Calculated properties

Task: estimate the PBEsol result for KAsS₂ (No. 166).
Answer: effective mass of electrons 0.22 m_e

Task: estimate the PET-OMAD-S (machine-learned potential) result for famatinite-type In₀.₂₅Ga₀.₇₅P.
Answer: Voigt–Reuss–Hill shear modulus 38.73 GPa, Hill Young's modulus EH 99.09 GPa, elastic stiffness c11 108.6 GPa, elastic stiffness c12 58.16 GPa, elastic stiffness c13 57.51 GPa and elastic stiffness c33 109.8 GPa

Task: estimate the HSE06@PBE result for zincblende GaP (+1.6% biaxial strain in the (001) plane, other dimensions held).
Answer: calculated band gap 2.12 eV
Measurements on GaP (F-43m) find a band gap of 2.25 eV (p-type).

Q: What does PBEsol give for hexagonal TaB₂?
A: The wavenumber of the lowest-lying optical phonon at the Brillouin zone centre (negative if imaginary) is 414.2 cm⁻¹, the ρab (phonon-limited, 300 K) is 9.556 μΩ·cm, the c-axis electron-phonon resistivity at room temperature is 9.450 μΩ·cm, the λe-ph is 0.865 and the electron MFP at room temperature is 6.614 nm.
Experiment gives it a resistivity of 37.4 μΩ cm (hexagonal).

Task: estimate the LDA result for NiTe (No. 194) (on the lattice of PdTe).
Answer: magnetic moment per atom 0.00 μ_B/atom

Q: What does PBEsol give for NaCl-type YAs?
A: The λe-ph is 0.109 and the electron MFP at room temperature is 28.93 nm.

Task: estimate the PBEsol result for PtLi₂Sb (No. 216).
Answer: V/N 15.5 Å3/atom

Q: What does PBEsol give for ZrGeC₂ (No. 156)?
A: The ρ_calc is 5.528 g/cm^3, the mean nearest-neighbour distance is 2.034 Å, the cell length a is 3.446 Å, the c is 5.489 Å and the average nearest-neighbor distance at the 4-coordinate Ge site is 2.046 Å.

Task: estimate the PBE result for V₂Ta Laves phase (No. 227).
Answer: E_form -0.11 eV per atom

Task: estimate the PBEsol result for ordered Mg₀.₅Zn₀.₅O (No. 160) (+2.25% uniaxial strain along [11-20]).
Answer: Voigt–Reuss–Hill shear modulus 41.79 GPa, Hill Young's modulus EH 113.2 GPa, energy relative to the unstrained structure 1.846 meV/atom, uniaxial tensile stress (negative in compression) 2.415 GPa and Poisson's ratio (Hill) 0.354

Q: What does PBEsol give for AlInO₃ (No. 160) (-1% biaxial strain in the (0001) plane) (remark: without LO-TO splitting)?
A: The highest-frequency Γ mode without LO–TO splitting is 648 cm⁻¹.

Task: estimate the PBE result for B1 YS.
Answer: K0 97 GPa
When it is measured, the bulk modulus is 96.95 GPa.

Task: estimate the PBE result for AlAgRuNb (No. 119).
Answer: V/N 16.0 Å3/atom

Task: estimate the revPBE+D3(BJ)+SOC result for Li₃As (No. 225).
Answer: V/N 12.4 Å3/atom
Experimentally, Li3As (P63/mmc) has a volume of 16.27 Å³/atom (diffraction).

Task: estimate the LDA result for HfZr₂CN₂ (No. 139).
Answer: V/N 11.7 Å3/atom

Task: estimate the PBE result for Al₂GaPN₂ (No. 8).
Answer: harmonic mean of the directional hole effective masses 0.393 m_e

Task: estimate the PBEsol result for δ-SnAu (+3% biaxial strain in the (11-20) plane, other dimensions held).
Answer: ρ(300 K) 12.6 μΩ·cm
When unstrained SnAu (nickel arsenide structure, P63/mmc) is measured, the resistivity is 10 μΩ cm (298 K, approximate).

Task: estimate the WC result for ordered Ga₀.₅Al₀.₅As (No. 156) (+3.6% uniaxial strain along [0001], other dimensions held).
Answer: calculated band gap 0.41 eV

Q: What does PBEsol give for B2 GaRu (Pm-3m)?
A: The ρ_calc is 10.61 g/cm^3, the mean nearest-neighbour distance is 2.590 Å, the cell length a is 2.990 Å and the average nearest-neighbor distance at the 8-coordinate Ga site is 2.590 Å.
In the lab, it shows a = 3.01 Å (diffraction).

Task: estimate the PBEsol result for anatase TiO₂ (+2% biaxial strain in the (001) plane, other dimensions held).
Answer: mean nearest-neighbour distance 1.967 Å, shortest O–neighbor distance in the first coordination shell 1.967 Å and longest O–X distance (X = first-shell neighbor) 1.984 Å

Q: What does PBEsol0 give for rocksalt SrSe (No. 225) (at 4 GPa)?
A: The calculated minimum vertical band gap is 4.505 eV.
As measured, SrSe (NaCl structure, Fm-3m) at ambient pressure has a smallest direct gap of 4.47 eV (2 K, at X).

Q: What does r2SCAN give for hexagonal close-packed Ti (at 3 GPa)?
A: The wavenumber of the lowest-lying optical phonon at the Brillouin zone centre (negative if imaginary) is 148.9 cm⁻¹.

Task: estimate the LDA result for half-Heusler PdTiGe (at 20 GPa).
Answer: V/N 15.0 Å3/atom
Experiment gives PdTiGe (P-62m) at ambient pressure a volume of 15.52 Å³/atom (293 K, diffraction).

Task: estimate the GW (G0W0 from PBEsol) result for LaOCl (No. 129).
Answer: calculated band gap 6.54 eV